NaLiSiH6 (#149), neutral H vacancy defect, supercell size: 72 atoms / evGW@r2SCAN (remark: doubtful) / computed largest energy gap near the Fermi level 2.741 eV
ScAgP2Se6, Te on the Se site in a sheet, substituted fraction x = 1/18 / GGA-PBEsol / computed largest energy gap near the Fermi level 1.476 eV / computed ε(lowest unoccupied) − ε(highest occupied) 1.476 eV
wurtzite MgSe / DFT-LDA / computed largest energy gap near the Fermi level 2.289 eV / computed ε(lowest unoccupied) − ε(highest occupied) 2.289 eV [experiment: MgSe (zinc blende, F-43m): band gap 4.05 eV (300 K)]
Ba2SrB2O6 (#12), neutral native Ba interstitial, supercell size: 33 atoms / r2SCAN+D4 / computed largest energy gap near the Fermi level 2.275 eV / computed ε(lowest unoccupied) − ε(highest occupied) 2.275 eV
ordered inverse spinel Zn2TiO4, P on the Zn site (4-fold site), substituted fraction x = 1/8 / DD-RSH-CAM / computed largest energy gap near the Fermi level 2.047 eV / computed ε(lowest unoccupied) − ε(highest occupied) 2.047 eV / total spin magnetic moment of the cell 1 Bohr magnetons / maximum local spin moment 0.370 Bohr magnetons [experiment: undoped Zn2TiO4 (cubic inverse spinel, Fd-3m): optical gap 3.44 eV (direct Tauc plot, phase assigned within multiphase powder, diffuse reflectance Tauc plot)]
2H-YCuO2 (P63/mmc) / SOGGA / computed largest energy gap near the Fermi level 2.593 eV / computed ε(lowest unoccupied) − ε(highest occupied) 2.593 eV [experiment: YCuO2 (phase not stated): optical gap 3.5 eV]
AlBN2 (P3m1) / r²SCAN / computed largest energy gap near the Fermi level 4.879 eV / computed ε(lowest unoccupied) − ε(highest occupied) 4.879 eV
AgCu2PS4 (#31), Fe on the P site, substituted fraction x = 1/4 / HSE (remark: doubtful: the moment doesn't fit the electron count, so bands are partly filled on this k-mesh) / computed largest energy gap near the Fermi level 1.529 eV / computed ε(lowest unoccupied) − ε(highest occupied) 0.000 eV / total spin magnetic moment of the cell 3.25 Bohr magnetons / maximum local spin moment 3.605 Bohr magnetons
CdZn6Te7 (#160), neutral Zn vacancy defect (site 5 of 6), supercell size: 42 atoms / GGA-PBEsol (remark: doubtful) / computed largest energy gap near the Fermi level 0.799 eV
clinopyroxene CaMnSi2O6 / HSE (remark: not the ground state) / computed largest energy gap near the Fermi level 4.412 eV / computed ε(lowest unoccupied) − ε(highest occupied) 4.412 eV / maximum local spin moment 4.408 Bohr magnetons
Ag2HgGeSTe3 (#8), P on the S site, substituted fraction x = 1/4 / HSE / computed largest energy gap near the Fermi level 0.398 eV / computed ε(lowest unoccupied) − ε(highest occupied) 0.000 eV
Cs2LaBiSe4 (#10) / HSE / computed largest energy gap near the Fermi level 2.298 eV / computed ε(lowest unoccupied) − ε(highest occupied) 2.298 eV
rock-salt RbBr (Fm-3m), I substituting for Br, 1 in 16 / HSE / computed largest energy gap near the Fermi level 5.218 eV / computed ε(lowest unoccupied) − ε(highest occupied) 5.218 eV [experiment: undoped RbBr (Fm-3m): band gap 7.2 eV]
Ba2WO5 (#62), Te on the W site, substituted fraction x = 1/4 / HSE / computed largest energy gap near the Fermi level 4.379 eV / computed ε(lowest unoccupied) − ε(highest occupied) 4.379 eV [experiment: undoped Ba2WO5 (Pnma): band gap 3.9 eV (powder, UV-vis diffuse reflectance)]
SnGeSi6 (Pmm2) / LAK / computed largest energy gap near the Fermi level 0.766 eV / computed ε(lowest unoccupied) − ε(highest occupied) 0.766 eV
Mg2Zn5O7 (#8), neutral O vacancy defect (site 5 of 7), supercell size: 28 atoms / DFT-LDA / computed largest energy gap near the Fermi level 1.673 eV / computed ε(lowest unoccupied) − ε(highest occupied) 1.673 eV
Ba2BiNbO6 (#15), Ca on the Ba site (site 2 of 2), substituted fraction x = 1/8 / HISS / computed largest energy gap near the Fermi level 4.539 eV / computed ε(lowest unoccupied) − ε(highest occupied) 4.539 eV [experiment: Ba2BiNbO6 (double perovskite, R-3): band gap 2.8 eV (film, 300 K, UV-vis-NIR absorption)]
Ba2SiS4 (Ama2), neutral S-on-Si antisite, 28-atom cell / HSE / computed largest energy gap near the Fermi level 2.368 eV / computed ε(lowest unoccupied) − ε(highest occupied) 2.368 eV
ZnO (#216) / optB88-vdW / computed largest energy gap near the Fermi level 0.769 eV / computed ε(lowest unoccupied) − ε(highest occupied) 0.769 eV [experiment: band gap 3.27 eV (zinc blende)]
RbTlS5 (Cm), neutral Tl vacancy, 28-atom cell / mBEEF / computed largest energy gap near the Fermi level 1.813 eV / computed ε(lowest unoccupied) − ε(highest occupied) 0.295 eV
InHS (P-1), neutral Li interstitial, 24-atom cell / rVV10 / computed largest energy gap near the Fermi level 1.183 eV / computed ε(lowest unoccupied) − ε(highest occupied) 0.000 eV
InGa2Al3P6 (#115) / DD-RSH-CAM / computed largest energy gap near the Fermi level 2.483 eV / computed ε(lowest unoccupied) − ε(highest occupied) 2.483 eV
MgZn2S2Se (Cm) / DD-r2SCANH / computed largest energy gap near the Fermi level 3.927 eV / computed ε(lowest unoccupied) − ε(highest occupied) 3.927 eV
Al5As4Sb (Cm), neutral As vacancy (site 4 of 4), 50-atom cell / HSE / computed largest energy gap near the Fermi level 0.650 eV / computed ε(lowest unoccupied) − ε(highest occupied) 0.650 eV / total spin magnetic moment of the cell 1 Bohr magnetons / maximum local spin moment 0.085 Bohr magnetons